Computed values

We ran PBEsol on Mg3HgS4 in Cmmm and found that its lattice constant a is 7.431 Å, its lattice constant b is 10.58 Å, its lattice constant c is 3.731 Å, its density is 4.549 g/cm³ and its mean distance to the nearest neighbour is 2.603 Å.
We ran PBEsol on Sc3RuAg2 in P4/mmm and found that its bulk modulus is 107 GPa.
When Pt8Ag in I4/mmm is calculated with SevenNet-l3i5 (machine-learned potential), the volume is 15.9 Å³/atom.
When Ca2Al2Se5 in P-3m1 is calculated with HSE06+D3, the volume is 26.0 Å³/atom.
When MoCu2 in I4/mmm is calculated with r2SCAN, the volume is 12.9 Å³/atom.
We ran GFN1-xTB (tight binding) on InAl4P4As in R3m (under uniaxial strain of +1% in the [1-100] direction) and found that its volume is 22.5 Å³/atom.
We ran MS0 on KBe4Sb3 in P4/mmm and found that its formation energy is 0.07 eV/atom.
When α-nitrogen (N) (P = 3 GPa) is calculated with HSE06+D3, the calculated band gap is 8.97 eV. When N2 (Pa-3) is measured, the optical gap is 8.5 eV (film, 6 K, VUV absorption).